## La8Ni4Br7 [C2/m]
r²SCAN results
volume: 27.8 Å³ per atom
experimental value: volume = 27.15 Å³/atom (293 K, diffraction)